Simulation summary

We ran r2SCAN meta-GGA on zinc blende cadmium oxide and found that its bulk modulus B is 108 GPa. When CdO (Fm-3m) is measured, the bulk modulus is 150 GPa (powder, high-pressure X-ray diffraction).

We ran MACE-MPA-0 (machine-learned potential) on β-yttrium disilicate [C2/m, #12] and found that its bulk modulus B is 133 GPa. Experimentally, Y2Si2O7 (γ, P21/c) has a bulk modulus of 112 GPa (ceramic).

We ran MACE-MPA-0 (machine-learned potential) on Zn3CdGe2Si2O12 [P1] and found that its bulk modulus B is 206 GPa.

When Mo3Al [Immm] is calculated with EAM (force field), the bulk modulus B is 168 GPa.

When monoclinic Al2GaInSb4 [Cm, #8] is calculated with MACE-MPA-0 (machine-learned potential), the bulk modulus B is 48 GPa.

When rhombohedral GeBiSbTe4 [R3m, #160] is calculated with DFT-LDA, the bulk modulus B is 42 GPa.

When Ba4HfZrSn2O12 [I4/mmm] is calculated with SevenNet-0 (machine-learned potential), the bulk modulus B is 147 GPa.

When SrCaF4 [P4/mmm] is calculated with SevenNet-0 (machine-learned potential), the bulk modulus B is 71 GPa.

We ran MACE-MPA-0 (machine-learned potential) on Hf2Zr4TiNbO16 [Imm2] and found that its bulk modulus B is 200 GPa.

We ran PET-OMat-S (machine-learned potential) on monoclinic Ni5Pd2 [C2/m, #12] and found that its bulk modulus B is 189 GPa.

When Zr2NbCN2 [Imm2] is calculated with PET-MAD-S 1.6 (machine-learned potential), the bulk modulus B is 226 GPa.

We ran PET-OMat-S (machine-learned potential) on monoclinic ordered Na0.5Li0.5S [C2/m, #12] and found that its bulk modulus B is 26 GPa.

We ran GFN1-xTB (tight binding) on triclinic Ga2AlPAs2 [P1, #1] and found that its bulk modulus B is 44 GPa.

When rhombohedral ordered Mg0.2Zn0.8S [R3m, #160] is calculated with PET-OMat-S (machine-learned potential), the bulk modulus B is 66 GPa.

We ran SevenNet-l3i5 (machine-learned potential) on CoNiGeSi [P21] and found that its bulk modulus B is 178 GPa.

We ran MACE-MPA-0 (machine-learned potential) on orthorhombic Co2VTiSi2 [Pmn2_1, #31] and found that its bulk modulus B is 192 GPa.

We ran MACE-MPA-0 (machine-learned potential) on monoclinic WTaGe2Si2 [Cm, #8] and found that its bulk modulus B is 190 GPa.

We ran PET-OMat-S (machine-learned potential) on CaMoS2Cl [I-4m2] and found that its bulk modulus B is 57 GPa.

When rhombohedral Ni2Pt3Co3 [R3m, #160] is calculated with PET-OMat-S (machine-learned potential), the bulk modulus B is 195 GPa.

We ran r2SCAN meta-GGA on tetragonal Ba4F4BrClI2 [I4mm, #107] and found that its bulk modulus B is 29 GPa.

When Zn4TeSe3 [P-43m] is calculated with DFT (PBE), the bulk modulus B is 52 GPa.

When hexagonal Bi2Ba3Na3P [P-6, #174] is calculated with DFT (PBEsol), the bulk modulus B is 29 GPa.

When triclinic AgLi3C2O6 [P1, #1] is calculated with SevenNet-0 (machine-learned potential), the bulk modulus B is 36 GPa.

We ran PET-OMAD-S (machine-learned potential) on Sc4PdPtCd2Zn4 [Cm] and found that its bulk modulus B is 103 GPa.

When cubic Ni3CoSi8 [Pm-3m, #221] is calculated with GFN1-xTB (tight binding), the bulk modulus B is 109 GPa.

When rhombohedral Al4ZnPd [R-3m, #166] is calculated with PET-MAD-S 1.6 (machine-learned potential), the bulk modulus B is 95 GPa.

When tetragonal EuBaO2 [P4/mmm, #123] is calculated with DFT (PBE), the bulk modulus B is 78 GPa.

We ran MACE-MPA-0 (machine-learned potential) on orthorhombic RuCoNbTi [Imma, #74] and found that its bulk modulus B is 196 GPa.

When PtPdSi [I-4m2] is calculated with PET-OMAD-S (machine-learned potential) (remark: doubtful), the bulk modulus B is 197 GPa.

When ThCr2B6 [Immm] is calculated with PET-MAD-S 1.6 (machine-learned potential), the bulk modulus B is 209 GPa.

When monoclinic InAl3P2As2 [Pm, #6] is calculated with GFN1-xTB (tight binding), the bulk modulus B is 65 GPa.

We ran SevenNet-0 (machine-learned potential) on orthorhombic CrWSi4 [Cmmm, #65] and found that its bulk modulus B is 222 GPa.